Task: estimate the DFT (r2SCAN) result for CaMnTe2O8 in C2/m.
Answer: formation energy per atom -1.5 eV/atom

Task: estimate the SevenNet-l3i5 (machine-learned potential) result for Mg2RuPtCu4 in I4/mmm.
Answer: minimum optical phonon frequency ω_min at the Γ point (imaginary modes negative) 26.85 1/cm

Task: estimate the DFT-PBEsol result for CsAuF6 in R-3 (-2% biaxial strain in the (10-10) plane).
Answer: average volume per atom 18 Å³/atom

Q: What does DFT-PBEsol give for Sc2In3Ga3N8 in P3m1 (remark: doubtful)?
A: The average ε∞ is 7.454, the directionally averaged lattice thermal conductivity κL at 300 K is 37.61 W/(m K), the κph(300 K) perpendicular to the c axis is 49.08 W/(m K), the lattice thermal conductivity in the c direction at 300 K is 14.68 W/(m K), the κl,avg (300 K, no isotope scattering) is 38.75 W/(m K) and the static refractive index n(0) averaged over directions is 2.730.

Task: estimate the DFT (r2SCAN) result for Co7Al in Fm-3m.
Answer: magnetic moment 1.5 μ_B/atom

Task: estimate the DFT-PBEsol result for CaPtAu2 in P4/mmm.
Answer: directionally averaged resistivity–mean free path product 25.24 10⁻¹⁶ Ω m², bulk resistivity × MFP, basal plane 22.68 10⁻¹⁶ Ω m², ρλ product along [001] 32.59 10⁻¹⁶ Ω m², νH 0.341, vL (polycrystal) 3.593 km s⁻¹ and polycrystalline transverse sound velocity 1.766 km s⁻¹

Task: estimate the DFT-PBEsol result for HfV2Mo3 in Cmmm.
Answer: minimum optical phonon frequency ω_min at the Γ point (imaginary modes negative) 126.7 1/cm, electron-phonon coupling constant λ 0.624 and electron mean free path at 300 K 5.050 nm

Task: estimate the DFT-PBEsol result for BeCu2SnSeS3 in P1.
Answer: calculated Eg 0.4 eV

Task: estimate the hybrid DFT (HSE06) result for Ba3HfZr2O9 in P-3m1 (+1.12% shear strain between [0001] and [11-20]).
Answer: minimum optical phonon frequency ω_min at the Γ point (imaginary modes negative) 85.45 1/cm

Q: What does hybrid DFT (HSE06) give for HfO2 in P42/nmc?
A: The calculated Eg (direct) is 6.466 eV.
In the lab, HfO2 (monoclinic, P21/c) shows a smallest direct gap of 5.61 eV (powder, 300 K, diffuse reflectance).

Q: What does PET-OMat-S (machine-learned potential) give for magnesium germanium nitride in I-42d (remark: without LO-TO splitting)?
A: The highest optical phonon frequency at Γ is 709 1/cm.

Task: estimate the DFT-PBEsol result for Ta3MoAl2C2 in P3m1.
Answer: C33 328.9 GPa, C44 160.0 GPa, νH 0.237, vL (polycrystal) 5.914 km s⁻¹, polycrystalline transverse sound velocity 3.472 km s⁻¹ and Debye temperature from elastic constants 477.0 K